DFT results

2H-tungsten diselenide (at 1.5 GPa) was studied in HSE06+D3(BJ), where its computed smallest direct gap equals 1.977 eV. As measured, WSe2 (P63/mmc) has a smallest direct gap of 1.69 eV (as the energy of the A exciton, extrapolated to 0 K, by reflectance contrast spectroscopy, on a flake 20 nm thick).
Within PBEsol+SOC, nickel monosulfide (NiS) (space group #225) is found to have a density of states within about 0.4 eV of the Fermi level of 0.695 states/eV per atom.
SrIrIn2 intermetallic (space group #63) was studied in rev-vdW-DF2 (remark: doubtful: it includes the strain energy of another functional's geometry), where its formation energy equals -0.42 eV/atom.
Within PET-OMat-S+D3(BJ) (machine-learned potential), K2Li2HfTe4 (potassium lithium hafnium telluride) (space group #21) is found to have a formation energy of -0.98 eV/atom.
Within r²SCAN, C2LaNSc2 (space group #164) is found to have a density of 5.083 g/cm³, a mean distance to the nearest neighbour of 2.397 Å, a lattice constant a of 3.401 Å, a lattice constant c of 8.699 Å and a mean distance from the C site to its 3 nearest neighbours of 2.391 Å.
Within GGA-PBEsol, Ga2Al3Se8 (gallium aluminum selenide) (space group #12) is found to have a formation energy of -0.64 eV/atom.
Within PET-OMat-S (machine-learned potential), EuTi2Ir2 intermetallic (space group #139) (on the lattice of CaTi2Ir2) is found to have a lowest optical phonon at the zone centre (negative if imaginary) of 89.26 cm⁻¹.
Within PET-OMat-S (machine-learned potential), Ti4Ru3Al intermetallic (space group #47) is found to have a shear modulus (Hill average) of 76.98 GPa, a Young's modulus (Hill average) of 201.5 GPa, a Poisson's ratio (Hill average) of 0.308, a longitudinal speed of sound in a polycrystal of 6.193 km/s, a transverse speed of sound in a polycrystal of 3.259 km/s and an elastic Debye temperature of 440.5 K.
Within HSE, L12 Ag3In (+3.38% shear strain between [001] and [110]) (remark: doubtful) is found to have an energy relative to the unstrained cell of 3.456 meV/atom.
Within r2SCAN+D3(BJ), BiSbOS2 (space group P4/nmm) (+3% biaxial strain in the (001) plane) is found to have a lowest optical phonon at the zone centre (negative if imaginary) of -186.8 cm⁻¹.
Within r²SCAN, Sc4PSe3 (space group Pm-3m) (+1% biaxial strain in the (111) plane) is found to have an energy relative to the unstrained cell of 1.919 meV/atom and a mean in-plane stress, positive in tension of 1.518 GPa.
Within r²SCAN, MgIn2SnS4 (magnesium indium tin sulfide) (space group #121) is found to have a formation energy of -0.69 eV/atom.
Within PET-MAD-S 1.6 (machine-learned potential), Mg4ZnS2Se3 (space group Imm2) (+1.5% biaxial strain in the (001) plane) is found to have a volume of 24.3 Å³/atom.
CoGa2Al6 intermetallic (space group #189) was studied in HSE, where its density of states within about 0.2 eV of the Fermi level equals 0.207 states/eV per atom.
TiTa7 intermetallic (space group #123) was studied in HSE, where its density of states within about 0.2 eV of the Fermi level equals 1.217 states/eV per atom.
Within LDA, Al2In3N3Sb2 (space group #160) (remark: doubtful: it includes the strain energy of another functional's geometry) is found to have a formation energy of -0.28 eV/atom.
Al3As2GaP2 (space group #38) was studied in HISS, where its computed band gap equals 2.18 eV.
Within r2SCAN+D3(BJ), Al2BaCd3Si2SrZn (space group #1) is found to have a computed band gap of 0.00 eV.
Within r2SCAN+D4, AlAs3Ga3P (space group #25) (+1% biaxial strain in the (001) plane) is found to have a static dielectric constant of 12.1.
chalcopyrite silver indium telluride (+0.75% uniaxial strain along [110]) was studied in PET-MAD-S 1.6 (machine-learned potential) (remark: without LO-TO splitting), where its highest zone-center phonon frequency equals 161 cm-1. In experiments on unstrained AgInTe2 (I-42d), the highest zone-centre phonon is 168 cm⁻¹ (far-infrared reflectivity).
BeMg3S3Se (space group R3m) was studied in GGA-PBEsol (remark: without LO-TO splitting), where its highest zone-center phonon frequency equals 598 cm-1.
Within HSE, NiZnGa (space group Pmmm) is found to have a formation energy of -0.31 eV/atom.
In4GaP4Sb (space group R3m) was studied in HSE, where its volume equals 26.3 Å³/atom.
AlB2InP4 (space group #6) was studied in GGA-PBEsol, where its longitudinal speed of sound in a polycrystal equals 6.952 km/s, its transverse speed of sound in a polycrystal equals 4.004 km/s and its elastic Debye temperature equals 517.0 K.
Within HSE, Li2GaF5 (lithium gallium fluoride) (space group #123) is found to have a computed band gap of 7.31 eV.
Within PET-OMat-S (machine-learned potential), ZrNbAl4 intermetallic (space group #216) (+1% biaxial strain in the (001) plane, other dimensions held) is found to have a lowest optical phonon at the zone centre (negative if imaginary) of 126.0 cm⁻¹.
BaGa4Ge3 (barium gallium germanide) (space group #123) was studied in SG4, where its volume equals 21.2 Å³/atom.
Bi4P2S3 (space group #164) was studied in rVV10, where its mean electron effective mass equals 0.13 m_e.
Within r2SCAN+rVV10, V6Mo3MnCr2 intermetallic (space group #65) (+2.4% uniaxial strain along [010]) is found to have a computed band gap of 0.00 eV.
S2Te2TiW (space group #187) (-1% uniaxial strain along [11-20]) was studied in PBEsol+DMFT, where its computed band gap equals 0.00 eV.
Al5As2N2Sb (space group #160) was studied in optB86b-vdW (remark: doubtful), where its density of states within about 0.2 eV of the Fermi level equals 0.105 states/eV per atom.
HfNi5 intermetallic (space group #65) (+3% biaxial strain in the (100) plane) was studied in HSE, where its lowest optical phonon at the zone centre (negative if imaginary) equals 117.4 cm⁻¹.